Calculated properties

monoclinic CoMnCl2Br2 (space group C2/m) by DFT (LDA) (remark: not the ground state) => net spin moment 1.3 μ_B/atom
rhombohedral MnCr3Si4 (space group R3), +1.6% (0001) biaxial strain by LAK (remark: doubtful) => net spin moment 0.8 μ_B/atom
orthorhombic TiNaSSe (space group Pmm2) by hybrid DFT (HSE06) => net spin moment 0.2 μ_B/atom
orthorhombic In5Ir6Gd3 (space group Immm) by PBE+U => net spin moment 1.5 μ_B/atom
cubic WCoSr2O6 (space group Fm-3m), under an applied pressure of 2 GPa by DFT (PBE) => net spin moment 0.3 μ_B/atom
cubic Fe3O4 (space group Fd-3m), -1.6% (110) biaxial strain by DFT (PBEsol) (remark: not the ground state) => net spin moment 0.9 μ_B/atom [measured: unstrained Fe3O4 (magnetite, Fd-3m): saturation moment per atom 0.586 μB (0 K)]
rhombohedral CrRb2Ge3O9 (space group R3) by DFT (r2SCAN) => net spin moment 0.1 μ_B/atom
hexagonal FeLi8O5F (space group P63) by DFT (r2SCAN) => net spin moment 0.0 μ_B/atom
tetragonal NiPt (space group P4/nmm) by DFT (PBE) => net spin moment 0.5 μ_B/atom [measured: Ni0.5Pt0.5 (alloy, Fm-3m): saturation moment per atom 0.22 μB (average moment per atom)]
monoclinic V2Ti6Cs2O17 (space group C2/m) by PBE+U => net spin moment 0.1 μ_B/atom
BaFe2P2I2 (space group Immm) by PBEsol+U (remark: doubtful: the cells may differ in a second way, such as a distortion that only some of them made, so their differences needn't come from the stated change) => net spin moment 0.7 μ_B/atom
VFe5Co4 (space group P4/mmm) by DFT (r2SCAN) (remark: doubtful) => net spin moment 2.0 μ_B/atom
rhombohedral CrAg2Li3F8 (space group R-3m) by PBE+U => net spin moment 0.2 μ_B/atom
monoclinic FeKSe2 (space group C2/c), +3% biaxial strain in (001), no Poisson relaxation by DFT (PBE) (remark: not the ground state) => net spin moment 0.7 μ_B/atom
orthorhombic Co4KSbO7 (space group Cmc21) by PBE+U => net spin moment 0.0 μ_B/atom
tetragonal PdCoFe2 (space group P4/mmm), using the Fe2CoNi cell parameters by DFT (PBEsol) => net spin moment 1.9 μ_B/atom
Gd2Ga2Ge5 (space group C2/m) by PBE+U => net spin moment 0.0 μ_B/atom
antiperovskite InMn3C (space group Pm-3m) by DFT (PBE) => net spin moment 1.2 μ_B/atom
tetragonal SnInMn6C2 (space group P4/mmm) by LDA (VWN) => net spin moment 0.7 μ_B/atom
tetragonal NiTi2Si (space group I-4m2), using the Mn2NiSi cell parameters by DFT (PBEsol) => net spin moment 0.0 μ_B/atom
orthorhombic Ni2Co2Fe3Mn (space group Fmmm), -1% (001) biaxial strain by DFT (PBE) => net spin moment 2.0 μ_B/atom
perovskite-type Mn4C (space group Pm-3m) by DFT (PBEsol) (remark: doubtful) => net spin moment 0.0 μ_B/atom
Ni2Cr2O7 (space group C2/m) by DFT (r2SCAN) => net spin moment 0.5 μ_B/atom
rhombohedral Co2Cr3LiO8 (space group R3m) by PBE+U => net spin moment 0.4 μ_B/atom
orthorhombic NiPdPtMn (space group Pmmm) by optB86b-vdW => net spin moment 1.2 μ_B/atom
cubic MnTiSr2S6 (space group Fm-3m) by DFT (PBE) => net spin moment 0.3 μ_B/atom
Mn3AlB2 (space group P63/mmc) by DFT (PBE) => net spin moment 0.9 μ_B/atom
tetragonal AlCo2Ti (space group P4/mmm) by DFT (PBE) => net spin moment 0.2 μ_B/atom [measured: AlCo2Ti (L2_1, Fm-3m): saturation moment per atom 0.175 μB]
monoclinic FeNi (space group C2/m) by vdW-DF-C09 => net spin moment 1.6 μ_B/atom [measured: Fe0.5Ni0.5 (alloy, Fm-3m): saturation moment per atom 1.69 μB (experimental value quoted from Swartzendruber et al.)]
monoclinic CrLi5Si2O8 (space group C2) by PBE+U => net spin moment 0.2 μ_B/atom
orthorhombic VWO4 (space group Cmmm), -2% uniaxial deformation along [100] by DFT (PBEsol) => net spin moment 0.0 μ_B/atom
FePtPdNi (space group Pmmm), -2.4% biaxial strain in the (010) plane by WC => net spin moment 1.2 μ_B/atom